Simulation summary

Within PET-OMat-S (machine-learned potential), WMo [Cmmm] (remark: without LO-TO splitting) is found to have a highest Γ-point phonon frequency of 240 cm⁻¹. Within PBE, Sr2FeO3F [P4/nmm] is found to have a highest spin magnetic moment among all atomic sites of 3.498 μ_B. 3R-LaCuO$_2$ was studied in r2SCAN, where its a-axis length equals 3.845 Å, its c-axis length equals 16.95 Å, its density equals 5.383 g/cm³ and its nearest-neighbor distance averaged over all atoms equals 1.964 Å. Experimentally, LaCuO2 (R-3m) has a = 3.833, c = 17.092 Å (delafossite). Within BLYP+D3(BJ), Cu$_2$InGaO$_4$ [P$\bar{6}$m2] (+0.75% uniaxial strain along [0001]) is found to have a volume per atom of 12.9 Å^3/atom. Within PBEsol, ZrTi$_6$PtSi$_8$ [Pm] (at 2.5 GPa) is found to have a mean density of states in a window of roughly ±0.4 eV centred on E$_F$ of 0.504 states/eV per atom. Y$_2$ScGaN$_4$ [Cm] (on the lattice of Y2ScInN4) was studied in HSEsol (remark: doubtful: a control may not isolate what it is meant to, or may not be quite as described), where its theoretical direct band gap equals 2.472 eV. TaNi$_2$ [I4/mmm] was studied in PET-OMat-S (machine-learned potential) (remark: without LO-TO splitting), where its highest Γ-point phonon frequency equals 248 cm⁻¹. A sheet of BiInSb4Te9 (-1.6% biaxial strain in its plane) was studied in HSE06@PBE (remark: doubtful: the k-points may have missed a band edge, or a crossing of bands), where its ionization energy equals 5.02 eV. HfW$_2$Mo$_3$N$_6$ [P$\bar{3}$m1] (+0.75% biaxial strain in the (11-20) plane) was studied in PBEsol, where its (11$\bar{2}$0) out-of-plane strain equals -0.540 %. Within PBE, NbN [I4$_1$md] (-2.25% biaxial strain in the (001) plane) is found to have a wavenumber of the lowest-lying optical phonon at the Brillouin zone centre (negative if imaginary) of 221.1 cm⁻¹. Within MACE-MPA-0 (machine-learned potential), rock-salt LaTe [Fm$\bar{3}$m] is found to have a volume per atom of 34.1 Å^3/atom. Experimentally, LaTe (Fm-3m) has a volume of 32.91 Å³/atom (diffraction). CoNiAl$_2$ [Pm] (+1.6% biaxial strain in the (001) plane) was studied in LAK, where its net magnetization equals 0.33 μB per atom.